Calculated properties

With MVS, we obtain for AsN9 [#148] (in the SbN9 lattice) a computed direct gap Eg,dir of 3.991 eV. Calculations on C3H9ISn [#11] (at p = 3 GPa) with DD-r²SCANH yield a computed direct gap Eg,dir of 5.814 eV. Calculations on ScSe3Si [#162] (in the ScSiTe3 lattice) with r²SCAN+D3(BJ) yield a computed direct gap Eg,dir of 1.664 eV. Calculations on Ag2BaCaF2Te2 [#99] with evGW0@r²SCAN yield a computed direct gap Eg,dir of 2.537 eV. Calculations on N [#194] with GW (G₀W₀@HSE06) yield a computed direct gap Eg,dir of 14.08 eV. Experimentally, N2 (Pa-3) has an optical gap of 8.5 eV (film, 6 K, VUV absorption). Calculations on AlGaO3 [C2/c] (-0.8% biaxial strain in the (001) plane) with LAK yield a computed direct gap Eg,dir of 4.247 eV. Measurements on AlGaO3 (alloy, R-3c) find a band gap of 6.45 eV (film, XPS energy-loss onset). Calculations on ordered Mg0.5Cd0.5Se [#187] with HSE06@PBE yield a computed direct gap Eg,dir of 1.392 eV. With hybrid DFT (HSE06), we obtain for AsB7N3P3 [#44] (+2.4% uniaxial deformation along [001], cell otherwise fixed) a computed direct gap Eg,dir of 1.266 eV. Calculations on AgAlCdTe3 [#8] (+1.6% biaxial strain parallel to (001), zero out-of-plane strain) with MS0 yield a computed direct gap Eg,dir of 0.712 eV. Calculations on a nanosheet of Cl2Mg (biaxially strained in plane by +1%) with evGW0@r²SCAN (remark: doubtful) yield a computed direct gap Eg,dir of 10.28 eV. Calculations on SiTe2 [#140] with HSEsol yield a computed direct gap Eg,dir of 0.896 eV and a mh* (harmonic average over directions) of 1.126 m_e. Calculations on Cu3S3TeV [#160] with DFT (r2SCAN) yield a computed direct gap Eg,dir of 1.362 eV. With RS-DDH, we obtain for 6H-CSi [#186] (P63mc before relaxation) a computed direct gap Eg,dir of 4.226 eV. Experiment gives CSi (cubic, F-43m) a smallest direct gap of 6.0 eV (300 K). With hybrid DFT (HSE06), we obtain for BeHg3Te5Zn [#6] (under biaxial strain of -2% in the (001) plane) a computed direct gap Eg,dir of 0.760 eV, a strain energy of 6.193 meV per atom and a mean in-plane stress (negative in compression) of -1.710 GPa. Calculations on ordered PbS0.5Se0.5 [#141] with hybrid DFT (HSE06) yield a computed direct gap Eg,dir of 0.837 eV. As measured, PbS0.5Se0.5 (alloy, Fm-3m) has a band gap of 0.33 eV (300 K). Calculations on Ga4GePb4S12 [#114] (under biaxial strain of +3.6% in the (001) plane) with DFT (PBEsol) yield a computed direct gap Eg,dir of 2.265 eV. In experiments on unstrained Ga4GePb4S12 (P-421c), the band gap is 2.35 eV (optical spectrum). With r²SCANh, we obtain for Cl6K2ScTl [#146] a computed direct gap Eg,dir of 4.731 eV. With hybrid DFT (HSE06), we obtain for Br2O6Sr [#15] (in the BaO6Br2 lattice) a computed direct gap Eg,dir of 6.212 eV. Calculations on Ga2N7Sc3Y2 [#160] (under biaxial strain of -2.4% in the (0001) plane) with hybrid DFT (HSE06) yield a computed direct gap Eg,dir of 1.836 eV. With SCAN0, we obtain for PdPtS6Sn2 [#8] a computed direct gap Eg,dir of 3.123 eV. With PBEsol+D3(BJ), we obtain for C2H8CdI2N4Se2 [P21/c] (on the lattice of C2H8CdI2N4S2) a computed direct gap Eg,dir of 2.928 eV. With revM11, we obtain for C2H8ZnN2O4Te2 [P21/c] (at 8 GPa) a computed direct gap Eg,dir of 8.293 eV. With DD-r²SCANH, we obtain for AsK3P2 [#15] a computed direct gap Eg,dir of 1.494 eV. With mBJ, we obtain for In2O7Si2 [#14] a computed direct gap Eg,dir of 5.030 eV.